As measured, WCl4 (C2/m) has a formation enthalpy of -443 kJ/mol (298 K). PET-OMat (a learned potential that was trained on PBE), at its own relaxed structure and not DFT's predicts that tungsten(IV) chloride (WCl₄) [C2/m, no. 12] (remark: in space group P-1) has a formation energy per atom of -0.84 eV/atom.

Experimentally, MgNb2O6 (Pbcn) has a = 14.188, b = 5.7, c = 5.033 Å (diffraction, on the paper's own axes). HSEsol gives columbite-type magnesium metaniobate an a-axis length of 14.116 Å, a b of 5.653 Å and a cell parameter along the c axis of 4.985 Å.

As measured, Ba(N3)2 (P21/m) has a static permittivity of 7.7. r2SCAN meta-GGA gives Ba(N3)2 [P21/m] a static dielectric constant κ of 6.9.

BEEF-vdW predicts that CuNb3O8 [P21/c] has a formation energy per atom of -2.35 eV/atom.

r2SCAN meta-GGA gives Na₂Ti₂Sb₂O [I4/mmm, no. 139] a cohesive energy of 4.03 eV/atom.

Measurements on MgH2 (P42/mnm) find a = 4.501, c = 3.01 Å (α, rutile). revTPSS predicts that alpha-magnesium dihydride has an a-axis length of 4.459 Å and a cell parameter along the c axis of 2.997 Å.

Measurements on Mg3Cd (P63/mmc) find a formation enthalpy of -22 kJ/mol for Mg3Cd (D019). rVV10 predicts that Mg3Cd [P63/mmc] has a formation energy per atom of -0.07 eV/atom.

In experiments on NaClO3 (P213), the static permittivity is 5.9 (G0_3, at 1.6 MHz). PBE+D3 gives cubic sodium chlorate a static dielectric constant κ of 5.3.

When AgIO3 (Pca21) is measured, the band gap is 3.4 eV (approximate value). DFT (PBEsol) gives silver(I) iodate (AgIO₃) [Pca2₁, no. 29] a calculated direct band gap of 2.16 eV.

HSE06, corrected for spin-orbit coupling predicts that OsAl2 [I4/mmm] has a calculated direct band gap of 2.07 eV.

r2SCAN meta-GGA gives L12 ScPt₃ [Pm3̄m, no. 221] a cohesive energy of 6.37 eV/atom.

Experiment gives Sm2Ti2O5S2 (I4/mmm) a volume of 15.22 Å³/atom (diffraction). HSE06+D3 gives Sm₂Ti₂O₅S₂ [I4/mmm, no. 139] a volume of 14.8 A^3/atom.

Measurements on LaCuOS (P4/nmm) find a band gap of 3.1 eV. LAK predicts that lanthanum copper oxysulfide (LaCuOS) [P4/nmm, no. 129] (at the r²SCAN equilibrium geometry) has a calculated direct band gap of 2.11 eV.

OFR2 gives C40 VSi2 [P6422] a spin moment of vanadium of 0.00 Bohr magnetons.

In the lab, Sn2P2S6 (Pc) shows a = 6.523 Å (293 K, X-ray powder diffraction, on the paper's own axes). HSEsol predicts that Sn2P2S6 [Pc] has an a-axis length of 6.482 Å, a b of 7.498 Å, a cell parameter along the c axis of 11.402 Å and a unit-cell angle β of 124.02 deg.

Experimentally, B6O (R-3m) has a shear modulus of 207 GPa (polycrystal, 99% dense, pulse-echo ultrasound) and a Young's modulus of 470 GPa (ceramic, 298 K, with <1% boron, extrapolated to zero porosity). BEEF-vdW gives α-hexaboron monoxide an effective isotropic shear modulus μ of 209 GPa, an E (polycrystalline average) of 480 GPa, an effective isotropic Poisson ratio of 0.147, an elastic stiffness c11 of 583 GPa, an elastic stiffness c12 of 118 GPa and an elastic stiffness c13 of 49.3 GPa.

In experiments on SrS (Fm-3m), a = 6.02 Å (298 K). AM05 predicts that rock-salt strontium monosulfide has an a-axis length of 5.998 Å.

BLYP gives barium zinc diphosphate (BaZnP₂O₇) [P1̄, no. 2] an a-axis length of 5.501 Å, a b of 7.788 Å, a cell parameter along the c axis of 7.740 Å, a unit cell angle ∠(b, c) of 102.88 deg, a unit-cell angle β of 95.26 deg and an interaxial angle gamma of 93.73 deg.

rev-vdW-DF2 predicts that CsGeB₃O₇ [Pna2₁, no. 33] has a formation energy per atom of -2.34 eV/atom.

Measurements on NbCr2 (Fd-3m) find a bulk modulus of 229.4 GPa (experiment quoted from Chu et al. 1995). RPBE gives C15 NbCr₂ [Fd3̄m, no. 227] a bulk modulus K of 217 GPa.

Measurements on GaS (P63/mmc) find a smallest direct gap of 2.83 eV (single crystal, 298 K, E0 reflection peak at zone centre, possibly excitonic, same for both polarizations). B3LYP predicts that hexagonal gallium monosulfide (at the r2SCAN+rVV10 geometry) (remark: it relaxed far from the starting structure) has a calculated direct band gap of 3.02 eV.

As measured, ZnWO4 (P2/c) has a formation enthalpy of -293 kcal/mol, or -2.12 eV/atom (298 K). r2SCAN meta-GGA gives zinc tungsten oxide (ZnWO₄) [P2/c, no. 13] a formation energy per atom of -2.14 eV/atom.

HSE06 hybrid DFT gives ilmenite NiTiO3 [R-3] (on the r2SCAN+U structure) (remark: on the structure from r²SCAN+U, of the electrons alone, at long wavelengths) a refractive index of 2.27 and a Δn of 0.151.

Measurements on MnCO3 (R-3c) find a C33 of 133 GPa (Brillouin scattering), a C44 of 44.5 GPa (Brillouin scattering) and a C66 of 66 GPa (Brillouin scattering). DFT (PBE) predicts that rhodochrosite (manganous carbonate) has an elastic stiffness c33 of 112 GPa, an elastic stiffness c44 of 33.2 GPa and an elastic stiffness c66 of 51.5 GPa.

r2SCAN meta-GGA predicts that tetragonal tungsten silicide [I4/mmm, no. 139] has a cohesive energy of 6.08 eV/atom.

When AlBr3 (P21/c) is measured, the volume is 34.16 Å³/atom (293 K, diffraction). PET-OMATPES (a learned potential that was trained on r2SCAN), at its own relaxed structure and not DFT's gives AlBr3 [P21/c] a volume of 34.5 A^3/atom.

Experimentally, PdGa (P213) has a formation enthalpy of -143 kJ/mol (give or take 0.024, by high-temperature direct synthesis calorimetry). BEEF-vdW, with its ensemble's spread predicts that B20 PdGa has a formation energy per atom of -0.61 eV/atom.

In the lab, Cs2MgSn3Se8 (P212121) shows a volume of 33.29 Å³/atom (293 K, diffraction). DFT (PBEsol) gives Cs2MgSn3Se8 [P212121] a volume of 32.9 A^3/atom.

Measurements on NaH (Fm-3m) find a = 4.88 Å (rock salt, X-ray diffraction). OFR2 gives rock-salt sodium hydride an a-axis length of 4.765 Å.

rVV10 gives HfAg [P4/nmm, no. 129] a formation energy per atom of -0.12 eV/atom.

r2SCAN0 predicts that LiTi₂O₄ spinel has a calculated direct band gap of 2.49 eV.

r2SCAN+rVV10 gives pyrope (Mg₃Al₂Si₃O₁₂) an ω_max(Γ) with LO-TO splitting of 1072 1/cm.